Computed values

According to r²SCAN, Y3Zn3In2 (space group Cmcm) has an average volume per atom of 22.8 A^3/atom. According to r²SCAN, Fe3NiSi (space group P213) has an average volume per atom of 11.6 A^3/atom. According to r²SCAN+rVV10, defect stannite ZnIn2Se4 (space group I-42m) has an average volume per atom of 26.9 A^3/atom. In experiments on ZnIn2Se4 (I-4), the volume is 26.60 Å³/atom (diffraction). At the r²SCAN level, Ta6CN (space group P-31c, #163) shows an average volume per atom of 14.9 A^3/atom. At the r²SCAN level, Ag3SnCl2F6 (space group C2/m, #12) shows an average volume per atom of 17.1 A^3/atom. At the r²SCAN level, Nb3V (space group Fm-3m) shows an average volume per atom of 17.2 A^3/atom. At the r²SCAN level, LaPd2SbAs (space group P4/nmm) shows an average volume per atom of 21.4 A^3/atom. According to r²SCAN, the radium gold fluoride RaAu2F8 (space group I-4, #82) has an average volume per atom of 17.1 A^3/atom. At the r²SCAN+U level, the rubidium lanthanum neptunium oxide Rb3La3NpO8 (space group R-3m, #166) shows an average volume per atom of 20.7 A^3/atom. According to r²SCAN, MgGa2TeS6 (space group C2/c, #15) has an average volume per atom of 21.8 A^3/atom. According to r²SCAN+rVV10, the rubidium potassium vanadium sulfide Rb2KVS4 (space group Pmmn, #59) has an average volume per atom of 30.0 A^3/atom. At the r²SCAN level, intermetallic Sr2Cu9Al (space group Cmmm, #65) shows an average volume per atom of 16.0 A^3/atom. At the r²SCAN level, the lutetium zirconium germanide LuZrGe4 (space group Amm2, #38) shows an average volume per atom of 19.1 A^3/atom. At the r²SCAN level, intermetallic Nb4NiRh4 (space group I4/mmm, #139) shows an average volume per atom of 15.2 A^3/atom. According to r²SCAN, Cs2Ag(CO3)2 (space group C2/m, #12) has an average volume per atom of 18.2 A^3/atom. According to r²SCAN+U+rVV10, Tl2WBr6 (space group I4/m) has an average volume per atom of 30.4 A^3/atom. At the r²SCAN level, YAuIn3 (space group I4mm) shows an average volume per atom of 24.3 A^3/atom. According to r²SCAN, intermetallic TmFe6Ga6 (space group Immm, #71) has an average volume per atom of 14.1 A^3/atom. At the r²SCAN level, intermetallic CaScNi4 (space group F-43m, #216) shows an average volume per atom of 14.1 A^3/atom. According to r²SCAN, intermetallic ThCr4Al8 (space group I4/mmm, #139) has an average volume per atom of 16.5 A^3/atom. At the r²SCAN level, intermetallic TaMoIr6 (space group P4/mmm, #123) shows an average volume per atom of 14.6 A^3/atom. According to r²SCAN+rVV10, Ba3Ag2 (space group I4/mmm) has an average volume per atom of 38.6 A^3/atom. According to r²SCAN, the calcium silicide Ca14Si19 (space group R-3c, #167) has an average volume per atom of 22.4 A^3/atom. At the r²SCAN+rVV10 level, Na2NpI8 (space group C2/m) shows an average volume per atom of 43.2 A^3/atom. According to r²SCAN+rVV10, the niobium vanadium telluride NbV3Te8 (space group Cm, #8) has an average volume per atom of 27.0 A^3/atom. At the r²SCAN level, intermetallic YZrCo2Al (space group Imm2, #44) shows an average volume per atom of 17.4 A^3/atom. At the r²SCAN level, intermetallic NiPdGa (space group P4/nmm, #129) shows an average volume per atom of 13.4 A^3/atom. At the r²SCAN level, SrMg3Cu8 (space group R3m) shows an average volume per atom of 15.3 A^3/atom. At the r²SCAN level, the platinum indium germanide PtInGe (space group C2/m, #12) shows an average volume per atom of 19.0 A^3/atom. According to r²SCAN+U, Ni3Co3Te2O16 (space group Cm, #8) has an average volume per atom of 10.3 A^3/atom. At the r²SCAN level, intermetallic Pt2Cu3Zn4 (space group C2/m, #12) shows an average volume per atom of 13.2 A^3/atom. According to r²SCAN+rVV10, Sr6Ge2ON (space group Fm-3m) has an average volume per atom of 26.1 A^3/atom.